crystal	symmetry	system	measured	theory	remark	result
half-Heusler TiCoSb	F-43m	(110) surface	-	r2SCAN meta-GGA	-	r2SCAN E_ads(H2, molecular) -0.51 eV
Hf3Ta3N8	#174	-	-	r2SCAN meta-GGA	-	K_0 208 GPa
Na2CdSnTe4	I-4	-	-	r2SCAN+rVV10	-	cell volume per atom 37.0 A^3/atom
Na16Lu8Bi8HTe32	#12	no spin	-	r2SCAN+rVV10	-	enthalpy of formation -1.01 eV/atom
Lu2TiO5	#63	-	-	r2SCAN meta-GGA	-	cell volume per atom 13.9 A^3/atom
Mg15GaSi15BAs32	#1	-	-	r2SCANh	-	volumetric mass density 3.69 g/cc; decomposition energy (negative if stable) 37 meV atom⁻¹
PaRu3	#221	-	-	r2SCAN meta-GGA	-	volumetric mass density 13.71 g/cc; decomposition energy (negative if stable) -10 meV atom⁻¹; cohesive energy E_c 6.69 eV/atom; DOS at E_F 1.01 per eV per atom
NiAl4GeO9	#9	-	-	r2SCAN+U	-	enthalpy of formation -2.79 eV/atom
BiFeBr4	#126	-	-	r2SCAN meta-GGA	-	K_0 7 GPa
Sc2TiN3(10-1) surface	#12	-	-	r2SCAN meta-GGA	-	surface energy σ 1.39 J/m^2
ZnCoS2	#122	-	-	r2SCAN meta-GGA	-	net spin moment 0.00 Bohr magnetons per atom
zinc blende Sn0.5Ge0.5	-	-	-	r2SCAN meta-GGA	-	volumetric mass density 5.51 g/cc; cohesive energy E_c 3.52 eV/atom; DOS at E_F 0.004 per eV per atom
Na3Fe2Co10As36	#147	-	-	r2SCAN meta-GGA	-	cell volume per atom 16.5 A^3/atom
K2SiTeO6	R3	-	-	HSE06 hybrid DFT	-	calculated minimum direct band gap 5.33 eV
Co4B6O13	I-43m	-	volume = 9.11 Å³/atom (diffraction)	HSE06 hybrid DFT	-	cell volume per atom 9.1 A^3/atom
Ca3AuI5	#164	-	-	r2SCAN+rVV10	-	net spin moment 0.00 Bohr magnetons per atom
Na3O(N3)	#127	-	-	HSE06 hybrid DFT	-	calculated minimum direct band gap 3.64 eV
UHf23CO23N16	#6	-	-	r2SCANh	-	calculated energy gap 2.62 eV
AuSn2Se4	#166	-	-	r2SCAN+rVV10	-	cell volume per atom 27.0 A^3/atom
NiGe2F6	Pa-3	ion: F, by: vacancy, directions: 3	-	a search for hops corrected in HSE06 (with a learned potential, which alone relaxed some or all structures)	here with no correction for the supercell's size	activation energy for fluorine migration in all three dimensions by the vacancy mechanism, calculated with HSE06 0.29 eV
NiCu2Be2Ga	I4/mmm	-	-	r2SCAN meta-GGA	-	enthalpy of formation -0.19 eV/atom
CuAu3	#217	-	CuAu3 (phase not stated): formation enthalpy = -16.1 kJ/mol, or -0.0417 eV/atom (298 K)	r2SCAN meta-GGA	-	enthalpy of formation 0.00 eV/atom
K3TaS4	#62	-	-	r2SCAN+rVV10	-	K_0 22 GPa
Ca3Ag8NiV16O48	P4	-	-	r2SCANh	the magnetic order is undecided	net spin moment 0.03 Bohr magnetons per atom
Mg2RhTe3	P63/mmc	-	-	r2SCAN meta-GGA	-	cell volume per atom 24.3 A^3/atom
Ta2Nb3Ni17TlSb2	#123	-	-	r2SCAN meta-GGA	-	volumetric mass density 9.86 g/cc; decomposition energy (negative if stable) 32 meV atom⁻¹; cohesive energy E_c 5.11 eV/atom; DOS at E_F 0.41 per eV per atom
Pt6Si2P	I4/mmm	(001) surface	-	the study of adsorption in HSE06+D4 (starting from r2SCAN's structures)	-	energy change on hydrogen adsorption using the HSE06 hybrid functional with Grimme's D4 dispersion -0.50 eV; energy change on sulfur adsorption using the HSE06 hybrid functional with Grimme's D4 dispersion -0.27 eV; HSE06+D4 adsorption energy difference (H minus S) -0.22 eV
ZnBeTe2	#31	-	-	r2SCAN meta-GGA	-	net spin moment 0.00 Bohr magnetons per atom
Sc2PdGe6	Cmce	-	-	BEEF-vdW	-	volumetric mass density 6.09 g/cc; DOS at E_F 0.28 per eV per atom
LiY2SbO6(011) surface	#14	another cut	-	r2SCAN meta-GGA	-	surface energy σ 1.17 J/m^2
MnGe(201) surface	#198	-	-	r2SCAN meta-GGA	-	surface energy σ 1.04 J/m^2
β-In2Se3	-	-	In2Se3 (beta' (monoclinic, layered), C2/m): bulk modulus = 41.7 GPa (powder, synchrotron XRD in diamond anvil cell)	r2SCAN meta-GGA	-	K_0 26 GPa